rev-vdW-DF2 gives W3VS5Se3 in P3m1 (+1% biaxial strain in the (0001) plane) an electronic density of states near the Fermi level (within about 0.4 eV) of 0.197 states/eV per atom, a spin polarisation in the vicinity of the Fermi level of -14.67 %, a largest local magnetic moment (spin contribution) of 0.726 Bohr magnetons, an E_strain of 2.787 meV per atom and a half-trace of the in-plane stress tensor (compression negative) of 2.418 GPa.
PBE+D3(BJ) gives AlVAs₂I₂ in #38 (ε_[100] = +1.5%, uniaxial) an electronic density of states near the Fermi level (within about 0.4 eV) of 0.502 states/eV per atom, a largest local magnetic moment (spin contribution) of 2.335 Bohr magnetons, an E_strain of 0.732 meV per atom and a uniaxial stress (+ tensile, − compressive) of 0.646 GPa.
PBE+D3(BJ) predicts that SnZnO2 in P4mm has a lowest Γ-point phonon frequency excluding acoustic modes (imaginary reported as negative) of 144.6 1/cm.
GW (G0W0 from PBE) predicts that boron nitride (BN) in #225 has a calculated minimum direct band gap of 6.714 eV. Measurements on BN (hexagonal (layered), P63/mmc) find a smallest direct gap of 6.42 eV (film, 300 K, photocurrent excitation spectroscopy).
SevenNet-l3i5 (machine-learned potential) gives Cd₄SnS₃Te₂ in #107 (remark: doubtful: it relaxed to a cell whose proportions differ from the given one's by over 8%; without LO-TO splitting) a maximum zone-center phonon frequency (no LO-TO splitting) of 260 1/cm.
MACE-MPA-0 (machine-learned potential) gives TaNb₂W₃C₅ in #8 ((010) plane strained biaxially by -1%) an E_strain of 3.364 meV per atom and a half-trace of the in-plane stress tensor (compression negative) of -4.620 GPa.
DFT-LDA gives half-Heusler NbCoSb in F-43m a cell volume per atom of 17 Å^3/atom.
r2SCAN meta-GGA predicts that Ti₄Co₇Ge₃Si₃ in #160 ((0001) plane strained biaxially by -2%) (remark: doubtful) has an E_strain of 14.19 meV per atom.
PET-OMat-S (machine-learned potential) gives NbPt₂Al₃ in #26 (remark: without LO-TO splitting) a maximum zone-center phonon frequency (no LO-TO splitting) of 373 1/cm.
GGA-PBE predicts that GdCuSn in P63mc (+2% uniaxial strain along [1-100], other dimensions held) has a largest local magnetic moment (spin contribution) of 6.805 Bohr magnetons, an E_strain of 3.434 meV per atom and a uniaxial stress (+ tensile, − compressive) of 2.664 GPa. As measured, unstrained GdCuSn (P63mc) has an ordered moment of 6 μB (polycrystal, for Gd, 4 K, neutron powder diffraction).
SevenNet-l3i5 (machine-learned potential) predicts that Li₃Ag₃H₅Br in #156 (remark: doubtful: it relaxed to a cell whose proportions differ from the given one's by over 8%) has a cell volume per atom of 12 Å^3/atom.
GGA-PBEsol predicts that ordered MoS₁.₅Se₀.₅ in #156 ((0001) plane strained biaxially by +1.5%) has a harmonic average of the effective mass of holes over crystal directions of 0.706 m0.
MACE-MPA-0 (machine-learned potential) gives CuFeP in #189 (at 2 GPa) a cell volume per atom of 11 Å^3/atom.
rSCAN gives CuAu-ordered Ga₀.₅Al₀.₅As a cell volume per atom of 23 Å^3/atom.
GGA-PBEsol predicts that Ti3Mo3Si5 in Cm (at 6 GPa) has a mass per unit volume of 5.838 g/cm³, an average nearest-neighbour interatomic distance of 2.398 angstrom, a shortest bond length from Mo to its first coordination sphere of 2.312 angstrom, a longest Mo–neighbour distance in the first coordination sphere of 2.758 angstrom and a volume strain ε_V of -11.80 %.
GGA-PBE gives W₂MoSi₆ in #21 (ε_biax = +3% in the (001) plane, all other strains zero) a lowest Γ-point phonon frequency excluding acoustic modes (imaginary reported as negative) of 135.8 1/cm.
MACE-MPA-0 (machine-learned potential) predicts that ordered PdGe₀.₅Si₀.₅ in #31 ((001) plane strained biaxially by +1.5%) has an E_strain of 3.286 meV per atom and a half-trace of the in-plane stress tensor (compression negative) of 2.196 GPa.
GGA-PBE gives ordered ZrSi₀.₅Ge₀.₅ in #47 a mass per unit volume of 6.252 g/cm³, an average nearest-neighbour interatomic distance of 2.749 angstrom, a lattice parameter a of 3.820 angstrom, a lattice parameter b of 3.955 angstrom, a c of 4.977 angstrom and an average Zr-site bond length (4 nearest neighbors) of 2.749 angstrom.
PET-OMAD-S (machine-learned potential) gives CuGaSSe in #40 a transverse acoustic velocity v_T in polycrystalline form of 2.355 km/s and a Debye temperature from elastic constants of 290.2 K.
GGA-PBEsol gives ordered AlP₀.₅Sb₀.₅ in #160 ((0001) plane strained biaxially by -0.8%) a strain component in the direction normal to (0001) of 0.425 %.
r2SCAN meta-GGA gives TiTaO₄ in #113 ((001) plane strained biaxially by -1.5%) a cell volume per atom of 11 Å^3/atom.
GGA-PBE predicts that a free-standing 2D crystal of cupric chloride (CuCl₂) (-1.5% in-plane uniaxial strain perpendicular to the shortest lattice vector) (remark: doubtful) has a calculated band gap of 0.0 eV.
DFT-LDA gives RhCu₂ in #164 (at the lattice parameters of RhCo₂) an electronic density of states near the Fermi level (within about 0.2 eV) of 0.753 states/eV per atom and an average v_F of 4.085 10⁵ m/s.
GGA-PBEsol predicts that ordered K₀.₅Li₀.₅BiO₃ in #155 (ε_[11̄00] = -1%, uniaxial) has a calculated band gap of 0.2 eV.